Calculated properties

[DFT-HSE06] tantalum niobium boride TaNb₃B₄ [Pm-3m, cubic], +1.6% uniaxial strain along [110], other dimensions held: calculated band gap = 0.00 eV
[DFT-PBEsol] Cd₂AsN₃ [Cmc2₁, orthorhombic]: calculated band gap = 0.41 eV
[DFT (LDA)] chromium iron gold nitride CrFe₂AuN [P4/mmm, tetragonal]: calculated band gap = 0.00 eV
[B1WC] FePSe [P2₁/c, monoclinic], +0.75% uniaxial strain along [001]: calculated band gap = 1.23 eV
[DFT-HSE06] La₈Y₂Sb₂SeS₃ [C2/m, monoclinic]: calculated band gap = 0.00 eV
[rev-vdW-DF2] AlB₅N₃P₃ [Amm2, orthorhombic]: calculated band gap = 0.00 eV
[MS0] IrGa intermetallic [R-3m, rhombohedral]: calculated band gap = 0.00 eV
[PBEsol+SOC] BaCrPO6 [P312]: calculated band gap = 0.18 eV
[DFT-HSE06] NiAs-type AlAs [P63/mmc], +1% uniaxial strain along [0001]: calculated band gap = 0.00 eV [experimental value: unstrained AlAs (F-43m): band gap 2.15 eV (300 K)]
[HSE06+D3(BJ)] C₄HP₅ [P2₁/c, monoclinic] (remark: doubtful: a missing or small moment may come from starting with too little spin, or none): calculated band gap = 0.00 eV
[DFT-HSE06] CoAl₂SO₈ [Cmmm, orthorhombic], +1.6% biaxial strain in the (001) plane, other dimensions held: calculated band gap = 1.72 eV
[DFT-r2SCAN] Cu₃Sn intermetallic [P6₃/mmc, hexagonal], +1.2% biaxial strain in the (11-20) plane: calculated band gap = 0.00 eV [experimental value: unstrained Cu3Sn (Cmcm): band gap 0 eV (metallic, no gap)]
[rev-vdW-DF2] SnSbTe₃ [R-3, rhombohedral], on the lattice of SnBiTe3: calculated band gap = 0.00 eV
[r2SCAN+D3(BJ)] Hf2VS2Se4 [P-3m1], -0.8% uniaxial strain along [0001]: calculated band gap = 0.00 eV
[rSCAN] silver copper fluoride AgCuF₆ [P312, trigonal], +2.4% shear strain between [1-100] and [0001]: calculated band gap = 0.00 eV
[B3PW91] lithium barium bismuth oxide LiBa₄Bi₃O₁₂ [Im-3m, cubic], +2% uniaxial strain along [111], other dimensions held: calculated band gap = 2.28 eV